| crystal | space group | theory | result | measured |
|---|---|---|---|---|
| Sr2Cu2ThSe5 | C2/m | hybrid DFT (HSE06) | computed lowest direct bandgap 1.47 eV | - |
| alpha-La(IO<sub>3</sub>)<sub>3</sub> | - | hybrid DFT (HSE06) | computed lowest direct bandgap 4.66 eV; computed E<sub>g</sub>^SOC 4.54 eV | - |
| ordered Mg<sub>0.25</sub>Cd<sub>0.25</sub>Zn<sub>0.5</sub>S | #7 | r2SCANh | computed lowest direct bandgap 3.35 eV; computed E<sub>g</sub>^SOC 3.33 eV; volumetric mass density 3.79 g/cc; signed distance to the hull of all other phases (positive above) 14 meV/atom | - |
| ordered Hg<sub>0.5</sub>Zn<sub>0.5</sub>BeSe<sub>2</sub> | #121 | hybrid DFT (HSE06) | computed lowest direct bandgap 2.40 eV; computed E<sub>g</sub>^SOC 2.26 eV | - |
| In<sub>2</sub>SnSe<sub>4</sub> | #62 | hybrid DFT (HSE06) | computed lowest direct bandgap 1.32 eV; computed E<sub>g</sub>^SOC 1.04 eV | - |
| CuHgMn<sub>2</sub>O<sub>6</sub> | #12 | r2SCAN+U | computed lowest direct bandgap 1.96 eV; computed E<sub>g</sub>^SOC 1.92 eV | - |
| LiV<sub>2</sub>F<sub>7</sub> | #15 | hybrid DFT (HSE06) | computed lowest direct bandgap 3.32 eV | - |
| Mn3Fe4V6O24 | P-1 | r2SCAN+U+rVV10 | computed lowest direct bandgap 1.42 eV | - |
| CaCd<sub>2</sub>O<sub>3</sub> | #63 | DFT (r2SCAN) | computed lowest direct bandgap 1.77 eV | - |
| YSc3S6 | P21/m | hybrid DFT (HSE06) | computed lowest direct bandgap 1.53 eV | - |
| InCrTeO<sub>6</sub> | #163 | hybrid DFT (HSE06) | computed lowest direct bandgap 3.13 eV; computed E<sub>g</sub>^SOC 2.98 eV | - |
| lithium orthoarsenate | #31 | DFT (r2SCAN) | computed lowest direct bandgap 5.36 eV | - |
| alpha-trizinc divanadate | - | hybrid DFT (HSE06) | computed lowest direct bandgap 4.38 eV | band gap 2.96 eV (powder, UV-vis absorption edge with integrating sphere) |
| chalcopyrite copper aluminium disulphide | - | DFT (r2SCAN) | computed lowest direct bandgap 2.28 eV | band gap 3.49 eV (chalcopyrite) |
| Mg3CdS4 | P-43m | HSEsol | computed lowest direct bandgap 3.73 eV; computed E<sub>g</sub>^SOC 3.70 eV; volumetric mass density 2.85 g/cc; signed distance to the hull of all other phases (positive above) 47 meV/atom | - |
| benitoite-type BaSi<sub>4</sub>O<sub>9</sub> | - | hybrid DFT (HSE06) | computed lowest direct bandgap 6.45 eV | - |